Computed values

Within DFT-r2SCAN, ZnHg4Se5 (R3m) (remark: without LO-TO splitting) is found to have a highest optical phonon frequency at Γ of 215 cm^-1.
Within DFT-HSE06, Bi2Li5Rb (P3m1) (remark: without LO-TO splitting) is found to have a highest optical phonon frequency at Γ of 433 cm^-1.
Experimentally, SnO2 (P42/mnm) has a volume of 11.91 Å³/atom (diffraction). cubic stannic oxide (Pa-3) was studied in rigid-ion Morse (force field), where its mean atomic volume equals 11.1 A^3/atom.
NaSrCdBi (F-43m) was studied in rev-vdW-DF2, where its mean atomic volume equals 30.6 A^3/atom.
Al4PtIr2 (R-3m) was studied in DFT-r2SCAN, where its density of states within about 0.2 eV of the Fermi energy equals 0.239 states/eV per atom.
Within DFT-PBEsol, VCsOBr2Cl2 (C2) (remark: doubtful) is found to have a mean high-frequency relative permittivity of 3.738 and a mean long-wavelength refractive index of 1.933.
InNaSe2 (I-42d) was studied in DFT-PBEsol, where its theoretical density equals 4.099 g/cm^3, its mean nearest-neighbor separation equals 2.659 Å, its lattice parameter a equals 6.766 Å, its unit-cell parameter c equals 10.47 Å and its average distance from the In site to its 4 nearest neighbors equals 2.585 Å.
Within r2SCAN+rVV10, MoZrSe3Te (P3m1) is found to have a density of states within about 0.2 eV of the Fermi energy of 0.341 states/eV per atom.
TaRh2Ru (P4/mmm) was studied in DFT (LDA), where its heat of formation equals -0.47 eV atom⁻¹.
NiPdZn2 (P4/mmm) was studied in HISS, where its theoretical E_gap equals 0.00 eV.
SnGe2O6 (P-31m) was studied in SevenNet-l3i5 (machine-learned potential), where its arithmetic mean of the Voigt and Reuss shear moduli equals 104.7 GPa, its Hill-averaged Young's modulus equals 263.8 GPa, its stiffness matrix element C11 equals 336.1 GPa, its stiffness matrix element C12 equals 127.1 GPa, its stiffness matrix element C13 equals 111.9 GPa and its stiffness matrix element C33 equals 281.4 GPa.
Within DFT (LDA), Cu4AgLi5 (Cmmm) is found to have a mean atomic volume of 12.6 A^3/atom.
Within DFT-PBEsol, Li2Ag2TiS4 (I-42m) is found to have a low-frequency dielectric constant of 8.2.
Within DFT-PBEsol, Ti3Ta3C4N2 (P4mm) is found to have a stiffness matrix element C33 of 696.3 GPa, a stiffness matrix element C44 of 170.3 GPa, a νH of 0.228, a vL (polycrystal) of 7.608 km/s, a transverse elastic wave velocity in the polycrystal of 4.517 km/s and a θD^el of 684.7 K.
Within r2SCAN+SOC, Al7Cu (P4/mmm) (remark: doubtful) is found to have a density of states within about 0.2 eV of the Fermi energy of 0.336 states/eV per atom.
Al2ZnTi3 (P4/mmm) was studied in DFT-PBEsol, where its density of states within about 0.2 eV of the Fermi energy equals 0.867 states/eV per atom, its arithmetic mean of the Voigt and Reuss shear moduli equals 67.18 GPa, its Hill-averaged Young's modulus equals 170.0 GPa, its stiffness matrix element C11 equals 185.2 GPa, its stiffness matrix element C12 equals 82.49 GPa and its stiffness matrix element C13 equals 94.61 GPa.
In the lab, PbI2 (P-3m1) shows a band gap of 2.55 eV. 6R-lead diiodide was studied in GW (G₀W₀@PBE), where its theoretical direct gap Eg,dir equals 3.171 eV.
ScLuB2O6 (R-3) was studied in PET-OMat-S (machine-learned potential), where its lowest ω_opt(Γ) (< 0 if imaginary) equals 136.0 cm^-1.
ReSSe (F-43m) was studied in vdW-DF3-opt1, where its effective mass of electrons equals 0.42 mₑ.
Within PET-MAD-S 1.6 (machine-learned potential), AuCa2N (R-3m) is found to have a bulk modulus of 61 GPa.
Within DFT-r2SCAN, Sn2Cu2Eu (C2/m) is found to have a net magnetization of 1.38 μB per atom.
Within AM05, Au5YAs (P4/mmm) is found to have a density of states within about 0.2 eV of the Fermi energy of 0.427 states/eV per atom.
Within PET-OMat-S (machine-learned potential), Zn4AgAu3 (R-3m) ([0001], [11-20] shear strain component = +3.38%) (remark: without LO-TO splitting) is found to have a highest optical phonon frequency at Γ of 152 cm^-1.
Within TPSS, Ca3SeSiC2 (Cmmm) (remark: doubtful: it includes the strain energy of another functional's geometry) is found to have a mixing enthalpy with respect to Cmmm Ca3SeC3 and Cmmm Ca3SeSi3 of 295.2 meV/atom.
Hg3Mg3Se5Te (P3m1) was studied in DFT-r2SCAN, where its heat of formation equals -0.83 eV atom⁻¹.
Within PBEsol+DMFT, Hf2TaVS4Se4 (C2/m) is found to have a highest long-lived on-site d-electron moment in the paramagnetic (PM) phase of 1.964 μB, a highest instantaneous on-site magnetic moment of the d electrons of 2.389 μB and a quasiparticle mass renormalisation of 3.467.
Within DFT-PBEsol, PtV5 (Cmmm) (remark: without LO-TO splitting) is found to have a highest optical phonon frequency at Γ of 296 cm^-1.
ZnBaOPo (P6_3mc) was studied in DFT-r2SCAN, where its heat of formation equals -1.71 eV atom⁻¹.
Within rSCAN, HgZn2AgMg2 (C2/m) is found to have a density of states within about 0.4 eV of the Fermi energy of 0.257 states/eV per atom.
MoWSe4 (Cm) (under 2 GPa pressure) was studied in HSE06+D3, where its lattice parameter a equals 12.79 Å, its unit-cell edge length b equals 3.249 Å, its unit-cell parameter c equals 5.628 Å, its theoretical density equals 8.548 g/cm^3, its mean nearest-neighbor separation equals 2.502 Å and its smallest first-neighbour distance of tungsten equals 2.499 Å.
Au2InSb (R-3m) (uniaxial [1-100] strain of +1.6%) was studied in DFT-r2SCAN, where its lowest ω_opt(Γ) (< 0 if imaginary) equals 78.87 cm^-1.
GaAl2BN4 (I-42m) was studied in DFT (LDA) (remark: doubtful: it includes the strain energy of another functional's geometry), where its heat of formation equals -1.26 eV atom⁻¹.